At the MACE-MPA-0 (machine-learned potential) level, the (001) surface of pyrite-type SnO2 in Pa-3 (7.7 Å film) shows a surface energy per unit area of 1.39 J m-2. According to SevenNet-l3i5 (machine-learned potential), a (110)-oriented double perovskite Ba2CaMoO6 surface (d_slab = 11.8 Å) has a surface energy per unit area of 0.81 J m-2. According to GGA-PBE, a (010)-oriented Hf2Zr3C2N3 surface in Immm (d_slab = 9.1 Å) (remark: doubtful: it includes the strain energy of another functional's geometry) has a surface energy per unit area of 1.52 J m-2. At the r²SCAN level, Ca3Ag3SbP2 in P-62m shows a maximum phonon frequency at Γ (simulation cell) of 253.8 cm-1. At the GGA-PBEsol level, Rb2SBr3I3 in R3m (remark: doubtful) shows a mean electronic dielectric constant ε_∞ of 6.694 and an isotropically averaged refractive index n(λ → ∞) of 2.587. At the PBE+D3(BJ) level, a freestanding sheet of Hf3S5Se in Cm (1L) shows a mean NN distance of 2.555 angstrom, a thickness excluding van der Waals radii of 3.114 angstrom, an a-axis length of 3.636 angstrom and a b-axis lattice constant of 18.87 angstrom. According to revPBE, CuZn in R-3m has a mean atomic volume of 13.4 Å³/atom. Experimentally, CuZn (Pm-3m) has a volume of 12.77 Å³/atom (diffraction). According to GGA-PBE, YSc5N6 in C2/m (remark: without LO-TO splitting) has a highest Γ-point phonon frequency of 623 cm-1.